DFT results

According to HSE06, rhombohedral B2CdO6Pb (R-3) has a calculated direct gap Eg,dir of 3.402 eV.
At the r²SCAN level, PbRu2O6 (P-31m) (on the lattice of PbMn2O6) (remark: without LO-TO splitting) shows an ω_max(Γ) of 652 cm⁻¹.
According to r²SCAN+SOC, orthorhombic HfN4TiZr2 (Pmm2) has a density of states N(E) averaged over approximately EF ± 0.2 eV of 0.358 states/eV per atom.
At the PBEsol level, rhombohedral AsBi3GaIn3 (R3m) shows a calculated energy band gap of 0.00 eV.
According to PBEsol, tetragonal Br2Cl4MnRb2 (I4/mmm) has an E_form of -1.44 eV atom⁻¹.
At the HSE12s+SOC level, monoclinic Al6TaTi4W (C2/m) shows a calculated energy band gap of 0.00 eV.
According to PBEsol, NaSr2LaS4 (P2/m) has a lowest optical-branch frequency at the BZ center (negative for an imaginary mode) of 75.34 cm⁻¹, an average high-frequency dielectric constant of 5.223 and a direction-averaged n(0) of 2.285.
At the PBEsol level, trigonal Ag2CsRbTe2 (P-3m1) shows a harmonic mean of the directional hole effective masses of 0.121 m_e, a G_VRH of 15.36 GPa, a modulus of elasticity (Hill average) of 38.74 GPa, a C11 of 69.04 GPa and a C12 of 31.21 GPa.
According to PET-OMAD-S+D3(BJ) (machine-learned potential), Mg6Se5O (P31m) has a G_VRH of 16.56 GPa, a modulus of elasticity (Hill average) of 45.34 GPa, a highest Γ-point phonon frequency of the simulation cell of 494.6 cm⁻¹, a Poisson's ratio (Hill) of 0.369, a longitudinal sound speed in the polycrystalline material of 4.794 km/s and a transverse sound velocity vt of the polycrystalline aggregate of 2.185 km/s.
At the LDA level, trigonal AlSSbSi (P3m1) shows a calculated direct gap Eg,dir of 0.763 eV.
According to LDA, 3R-molybdenum diselenide has a volume per atom of 19.3 Å³ per atom.
At the r²SCAN+SOC level, monoclinic PdPtSi2Zn (C2) shows a volume per atom of 16.0 Å³ per atom.
At the r²SCAN level, tetragonal magnesium germanium nitride (I-42d) (9 GPa) shows a volume per atom of 11.2 Å³ per atom.
According to r²SCAN, orthorhombic AsPSr2Zn (Cmc2_1) (remark: without LO-TO splitting) has an ω_max(Γ) of 261 cm⁻¹.
According to PBEsol, MgGaAlSe3Te (P1) (remark: doubtful) has a harmonic mean of the directional hole effective masses of 0.418 m_e.
According to PBEsol, wolframite-type ScNbO4 (P2/c) (+1% biaxial strain in the (001) plane) has a calculated direct gap Eg,dir of 3.573 eV. As measured, ScNbO4 (P2/c) has an optical gap of 4.8 eV (from a fit with excitons, not a Tauc plot, at room temperature, by diffuse reflectance, on a powder).
According to HSE06, hexagonal In3MgPd2 (P6/mmm) has a lowest optical-branch frequency at the BZ center (negative for an imaginary mode) of -55.55 cm⁻¹.
According to HSE12s, Y3PdHg2 (P-3m1) has a lowest optical-branch frequency at the BZ center (negative for an imaginary mode) of 28.69 cm⁻¹.
According to r²SCAN, ScTiAl4 (F-43m) has a density of states N(E) averaged over approximately EF ± 0.2 eV of 0.452 states/eV per atom.
According to r²SCAN, hexagonal CsRbSc2Te4 (P-6m2) has a density of 4.823 g/cm^3, a ⟨dNN⟩ of 3.155 Å, a cell parameter a of 4.339 Å, a lattice parameter c of 17.29 Å and a mean Te-site bond distance (CN = 3) of 2.973 Å.
At the HSE12s level, rhombohedral Pb7S2Se3Te2 (R3m) shows a calculated direct gap Eg,dir of 1.564 eV and a harmonic mean of the directional hole effective masses of 0.919 m_e.
At the r²SCAN level, Nb2MoZn (P4/mmm) (-0.75% uniaxial strain along [110]) (remark: without LO-TO splitting) shows an ω_max(Γ) of 254 cm⁻¹.
According to HSE06, Sr2MgZn (P4/mmm) (+2.25% shear strain between [100] and [001]) (remark: without LO-TO splitting) has an ω_max(Γ) of 163 cm⁻¹.
According to mBEEF, rhombohedral Li2Ni3Si (R-3m) has a volume per atom of 11.9 Å³ per atom.